Simulation summary

Crystal; Space group; Case; expt.; Theory; Result
Al₂InN₃; Cmc2₁, No. 36; +1.5% uniaxial strain along [001]; -; DFT-r2SCAN; "cell parameter a 3.220 Å; lattice parameter b 17.12 Å; c 5.230 Å; ρ_calc 4.857 g/cm³; mean distance to the closest neighbouring atom 1.930 Å; shortest center-to-vertex distance in the In coordination polyhedron 2.117 Å"
kalininite (Cr₂ZnS₄); -; -0.5% uniaxial strain along [001]; unstrained Cr2ZnS4 (Fd-3m): volume = 17.72 Å³/atom (diffraction); DFT-PBE; volume 18.0 Å3/atom
MnCu₆O₈; Fm3̄m, No. 225; -; -; PBE+U; volume 12.9 Å3/atom
SiZr₂GeO₈; Pmm2, No. 25; -; -; PBE+D3(BJ); electron effective mass 0.35 m_0
Ni₄Co₂FeMn; Pmm2, No. 25; -0.5% uniaxial strain along [001]; -; MEAM (force field); volume 11.2 Å3/atom
NiPtAs; P4/nmm, No. 129; -; -; DFT-PBE; volume 14.8 Å3/atom
Zr₂HfGeO₈; Imm2, No. 44; -; -; PBE+U; directional harmonic mean hole mass ⟨1/m_h*⟩⁻¹ 1.887 m_0
Ga₅NiLu₃; P6̄2m, No. 189; +1% uniaxial strain along [0001]; -; DFT-PBEsol; electronic DOS in a window of about ±0.2 eV centered on the Fermi energy 0.270 states/eV per atom
PdNiK₄As₄; C2/m, No. 12; -; -; DFT-PBEsol; formation energy from the elements -0.45 eV per atom
NbCl4; C2/m; at 1 GPa; NbCl4 (C2/m) at ambient pressure: volume = 24.57 Å³/atom (diffraction); PBE+D3(BJ); volume 23.1 Å3/atom
cubic SnBaO₃; Pm3̄m, No. 221; -; smallest direct gap = 3.1 eV (cubic perovskite, single crystal, optical transmission); DFT-HSE06; calculated direct band gap 2.920 eV
AlCu; P63/mmc; -; AlCu (body-centered orthorhombic): band gap = 0 eV (metallic, no gap); DFT (LDA); calculated energy band gap 0.00 eV